Computed values

| crystal | space group | theory | remark | result | measured |
|---|---|---|---|---|---|
| tetragonal beryllium zinc sulfide BeZnS2 | P-4m2, tetragonal | PBE | - | one-third of the trace of the high-frequency dielectric tensor 5.592; isotropically averaged refractive index n(λ → ∞) 2.365; optical anisotropy Δn (n_e − n_o) 0.027 | - |
| cubic B4P3Sb | P-43m, cubic | PBEsol | doubtful | one-third of the trace of the high-frequency dielectric tensor 10.33; isotropically averaged refractive index n(λ → ∞) 3.215 | - |
| antifluorite dipotassium hexachloroplatinate | Fm-3m, cubic | PBE | - | one-third of the trace of the high-frequency dielectric tensor 3.375; isotropically averaged refractive index n(λ → ∞) 1.837; optical anisotropy Δn (n_e − n_o) 0.000 | refractive index 1.83 (cubic, at 589 nm) |
| tetragonal strontium zirconium trioxide | I4/mcm, tetragonal | PBEsol | - | one-third of the trace of the high-frequency dielectric tensor 4.678; isotropically averaged refractive index n(λ → ∞) 2.163; optical anisotropy Δn (n_e − n_o) 0.034 | - |
| CsCl-type caesium bromide | Pm-3m, cubic | PBEsol | - | one-third of the trace of the high-frequency dielectric tensor 3.183; isotropically averaged refractive index n(λ → ∞) 1.784; optical anisotropy Δn (n_e − n_o) 0.000 | electronic permittivity 2.78 (square of refractive index), refractive index 1.6706 (at 2000 nm, 300 K) |
| rhombohedral H6K2O6Sn | R-3, rhombohedral | PBE | - | one-third of the trace of the high-frequency dielectric tensor 2.716; isotropically averaged refractive index n(λ → ∞) 1.648; optical anisotropy Δn (n_e − n_o) 0.022 | - |
| Cs3KCl2I2 | I4/mmm | PBEsol | - | one-third of the trace of the high-frequency dielectric tensor 2.647; isotropically averaged refractive index n(λ → ∞) 1.627; optical anisotropy Δn (n_e − n_o) -0.015 | - |
| lithium niobate-type zinc metagermanate | - | PBEsol | - | one-third of the trace of the high-frequency dielectric tensor 4.793; isotropically averaged refractive index n(λ → ∞) 2.189 | - |
| monoclinic ordered Sn0.5Si2.5N4 | Pm, monoclinic | PBEsol | - | one-third of the trace of the high-frequency dielectric tensor 4.645; isotropically averaged refractive index n(λ → ∞) 2.155 | - |
| α-lithium aluminium oxide | R-3m, rhombohedral | PBEsol | - | one-third of the trace of the high-frequency dielectric tensor 3.113; isotropically averaged refractive index n(λ → ∞) 1.764; optical anisotropy Δn (n_e − n_o) -0.053 | LiAlO2 (phase not stated): refractive index 1.6223 (at 589 nm, middle principal value) |
| cubic cadmium difluoride | - | PBE | - | one-third of the trace of the high-frequency dielectric tensor 2.861; isotropically averaged refractive index n(λ → ∞) 1.692; optical anisotropy Δn (n_e − n_o) 0.000 | electronic permittivity 2.4, refractive index 1.56 (at 589 nm, 298 K) |
| wolframite indium orthotantalate | P2/c, monoclinic | PBEsol | - | one-third of the trace of the high-frequency dielectric tensor 4.957; isotropically averaged refractive index n(λ → ∞) 2.226 | - |
| monoclinic Ge2N4Sn | P21/m, monoclinic | r2SCAN | - | one-third of the trace of the high-frequency dielectric tensor 5.190; isotropically averaged refractive index n(λ → ∞) 2.278 | - |
| cubic strontium osmium hydride Sr2OsH6 | Fm-3m, cubic | PW91 | - | one-third of the trace of the high-frequency dielectric tensor 4.258; isotropically averaged refractive index n(λ → ∞) 2.063; optical anisotropy Δn (n_e − n_o) 0.000 | - |
| orthorhombic dipotassium triselenide (K2Se3) | Cmc21, orthorhombic | PBEsol | doubtful | one-third of the trace of the high-frequency dielectric tensor 8.418; isotropically averaged refractive index n(λ → ∞) 2.901 | - |
| BiF5 | I4/m | PBE+D3(BJ) | - | one-third of the trace of the high-frequency dielectric tensor 2.581; isotropically averaged refractive index n(λ → ∞) 1.607; optical anisotropy Δn (n_e − n_o) 0.059 | - |
| cubic Na2NbO6Sb | Fm-3m, cubic | PBE | - | one-third of the trace of the high-frequency dielectric tensor 4.581; isotropically averaged refractive index n(λ → ∞) 2.140; optical anisotropy Δn (n_e − n_o) 0.000 | - |
| orthorhombic ordered Mg0.25Cd0.25Zn0.5O | Amm2, orthorhombic | PBE | doubtful | one-third of the trace of the high-frequency dielectric tensor 4.872 | - |
| wurtzite AlAs | P63mc | PBE | - | one-third of the trace of the high-frequency dielectric tensor 9.464 | AlAs (sphalerite, F-43m): electronic permittivity 8.16 (extrapolated to high frequency) |
| tetragonal ordered Hf0.5Ti0.5O2 | I-4m2, tetragonal | PBE | - | one-third of the trace of the high-frequency dielectric tensor 5.387; isotropically averaged refractive index n(λ → ∞) 2.321; optical anisotropy Δn (n_e − n_o) -0.146 | Hf0.5Ti0.5O2 (orthorhombic, Pbcn): refractive index 2.2 (film, at 550 nm, annealed, XPS Hf:Ti 0.38:0.62) |
| hexagonal sodium strontium phosphide NaSrP | P-62m, hexagonal | PBEsol | doubtful | one-third of the trace of the high-frequency dielectric tensor 7.953; isotropically averaged refractive index n(λ → ∞) 2.820 | - |
| Ga2PAs | Pmc21 | PBEsol | doubtful | one-third of the trace of the high-frequency dielectric tensor 11.69; isotropically averaged refractive index n(λ → ∞) 3.419 | - |
| monoclinic ordered Sn0.5Si0.5O2 | P2, monoclinic | RPBE | - | one-third of the trace of the high-frequency dielectric tensor 2.975 | - |
| spinel magnesium thioaluminate | - | PBEsol | - | one-third of the trace of the high-frequency dielectric tensor 5.676; isotropically averaged refractive index n(λ → ∞) 2.382; optical anisotropy Δn (n_e − n_o) 0.000 | - |